Calculated properties

| compound | space group | system | measured | method | remark | result |
|---|---|---|---|---|---|---|
| Sc₃Pd₂GaSn₃ | No. 174 | - | - | vdW-DF-C09 | - | density of states N(E) averaged over approximately EF ± 0.2 eV 0.573 states/eV per atom |
| VRe | No. 11 | shear strain of +1.5% between the [010] and [100] directions | - | WC | - | density of states N(E) averaged over approximately EF ± 0.2 eV 0.600 states/eV per atom; Fermi-surface average of vF 5.233 10⁵ m/s |
| Mo₄Ru₃Co | No. 139 | - | - | PBEsol | - | density of states N(E) averaged over approximately EF ± 0.2 eV 1.015 states/eV per atom |
| Mg₂Lu₂Pt₃ | No. 166 | lattice parameters set to Mg₂Sc₂Pt₃ values | - | r2SCAN | - | density of states N(E) averaged over approximately EF ± 0.2 eV 0.429 states/eV per atom |
| Ta₃Co₃Cu₄ | No. 156 | - | - | r2SCAN | - | density of states N(E) averaged over approximately EF ± 0.2 eV 0.701 states/eV per atom; spin polarization P close to the Fermi level -26.16 %; maximum atom-resolved spin moment 1.958 μ_B |
| WTi₂Si₂C₅ | No. 160 | under an applied pressure of 5 GPa | - | PBEsol | - | density of states N(E) averaged over approximately EF ± 0.2 eV 0.328 states/eV per atom |
| NbMoB | No. 63 | - | - | BLYP | - | density of states N(E) averaged over approximately EF ± 0.2 eV 0.425 states/eV per atom |
| RuNi₅ | No. 38 | under biaxial strain of +3.6% in the (010) plane | - | r2SCAN | - | density of states N(E) averaged over approximately EF ± 0.2 eV 1.193 states/eV per atom; spin polarization P close to the Fermi level -60.70 %; maximum atom-resolved spin moment 0.919 μ_B |
| KPrS2 | R-3m | - | - | TASK | - | density of states N(E) averaged over approximately EF ± 0.2 eV 1.451 states/eV per atom; Fermi-surface average of vF 0.525 10⁵ m/s; spin polarization P close to the Fermi level 100 %; maximum atom-resolved spin moment 1.897 μ_B |
| NiReS₄ | No. 65 | - | - | PBEsol+SOC | - | density of states N(E) averaged over approximately EF ± 0.2 eV 0.732 states/eV per atom |
| NiSe₂ | No. 194 | - | - | OFR2 | - | density of states N(E) averaged over approximately EF ± 0.2 eV 0.583 states/eV per atom |
| EuRhGe₃ | No. 107 | - | - | PBEsol | doubtful: the average over energy may be far from the value at the Fermi level itself, and can even change the other way | density of states N(E) averaged over approximately EF ± 0.2 eV 1.085 states/eV per atom; spin polarization P close to the Fermi level 71.15 % |
| Ru₄Rh₃Co | No. 6 | - | - | PBEsol | - | density of states N(E) averaged over approximately EF ± 0.2 eV 1.112 states/eV per atom; spin polarization P close to the Fermi level 5.82 %; maximum atom-resolved spin moment 1.387 μ_B |
| Ti₄AlC₂Te | No. 187 | - | - | WC | - | density of states N(E) averaged over approximately EF ± 0.2 eV 0.323 states/eV per atom |
| Ta₂CoPt₂CuAl₂ | No. 115 | - | - | PBEsol | - | density of states N(E) averaged over approximately EF ± 0.2 eV 0.535 states/eV per atom; spin polarization P close to the Fermi level -29.92 %; maximum atom-resolved spin moment 0.869 μ_B |
| Fe2PtNiN | P4/mmm | - | - | rVV10 | - | density of states N(E) averaged over approximately EF ± 0.2 eV 0.821 states/eV per atom; spin polarization P close to the Fermi level -65.67 %; Hill shear modulus 81.11 GPa; Young's modulus (Voigt–Reuss–Hill average) 215.3 GPa; stiffness matrix element C11 334.0 GPa; stiffness matrix element C12 139.2 GPa |
| ZrIrCuIn | No. 216 | - | - | PBEsol | - | density of states N(E) averaged over approximately EF ± 0.2 eV 0.702 states/eV per atom; Fermi-surface average of vF 3.688 10⁵ m/s; Hill shear modulus 42.10 GPa; Young's modulus (Voigt–Reuss–Hill average) 116.7 GPa; stiffness matrix element C11 193.9 GPa; stiffness matrix element C12 158.3 GPa |
| Fe₂InSi | No. 123 | - | - | LDA (VWN) | - | density of states N(E) averaged over approximately EF ± 0.2 eV 1.044 states/eV per atom; Fermi-surface average of vF 2.320 10⁵ m/s; spin polarization P close to the Fermi level -48.14 %; maximum atom-resolved spin moment 0.659 μ_B |
| hcp Al | - | shear strain of +3.6% between the [0001] and [112̄0] directions | - | PBEsol | - | density of states N(E) averaged over approximately EF ± 0.2 eV 0.420 states/eV per atom; Fermi-surface average of vF 14.50 10⁵ m/s |
| Ce₂MnRuSi₂ | No. 115 | - | - | r2SCAN | - | density of states N(E) averaged over approximately EF ± 0.2 eV 1.361 states/eV per atom |
| Pt₃Ni₄Cu | No. 139 | under an applied pressure of 10 GPa | - | rVV10 | - | density of states N(E) averaged over approximately EF ± 0.2 eV 1.534 states/eV per atom; spin polarization P close to the Fermi level -50.25 %; maximum atom-resolved spin moment 0.629 μ_B |
| Pd₃Ag₂Sb | No. 65 | - | - | HSE06 | - | density of states N(E) averaged over approximately EF ± 0.2 eV 0.361 states/eV per atom |
| LaTiP₂ | No. 166 | - | - | r²SCAN+rVV10 | - | density of states N(E) averaged over approximately EF ± 0.2 eV 0.538 states/eV per atom; Fermi-surface average of vF 4.248 10⁵ m/s |
| FeRhNi₄ | No. 38 | under biaxial strain of +1% in the (001) plane | - | PBEsol | - | density of states N(E) averaged over approximately EF ± 0.2 eV 1.006 states/eV per atom; spin polarization P close to the Fermi level -53.22 %; maximum atom-resolved spin moment 2.818 μ_B; E(ε) − E(0) 2.500 meV/atom; ⟨σ∥⟩ (tension positive) 3.769 GPa |
| ScRh₄In₃ | No. 166 | - | - | r²SCAN-L | doubtful: the average over energy may be far from the value at the Fermi level itself, and can even change the other way | density of states N(E) averaged over approximately EF ± 0.2 eV 0.518 states/eV per atom |
| Cr₃C₂ | No. 63 | - | - | HLE17 | - | density of states N(E) averaged over approximately EF ± 0.2 eV 0.863 states/eV per atom |
| Mn₃Pt | No. 221 | - | ordered moment 3 μB (for Mn, give or take 0.3, at 77 K, by neutron diffraction, on a powder) | WC | not the ground state | density of states N(E) averaged over approximately EF ± 0.2 eV 1.187 states/eV per atom; Fermi-surface average of vF 3.605 10⁵ m/s; spin polarization P close to the Fermi level 16.24 %; maximum atom-resolved spin moment 0.567 μ_B |
| Ta8V | I4/mmm | - | - | PBEsol | - | density of states N(E) averaged over approximately EF ± 0.2 eV 1.402 states/eV per atom |
| Nb₄Mo₃Ni₂ | No. 164 | -1.5% [11̄00] uniaxial strain | - | r²SCAN+SOC | - | density of states N(E) averaged over approximately EF ± 0.2 eV 1.025 states/eV per atom |
| NbPd₂ | No. 71 | uniaxial [100] strain of +3%, laterally clamped | - | r²SCAN+D3(BJ)-ATM+SOC | - | density of states N(E) averaged over approximately EF ± 0.2 eV 0.612 states/eV per atom; Fermi-surface average of vF 5.169 10⁵ m/s |
| Hg2Pt2Ga | Immm | - | - | PBEsol | - | density of states N(E) averaged over approximately EF ± 0.2 eV 0.351 states/eV per atom |
| Au2SbSe | R-3m | - | - | PBEsol | - | density of states N(E) averaged over approximately EF ± 0.2 eV 0.429 states/eV per atom; Fermi-surface average of vF 8.525 10⁵ m/s |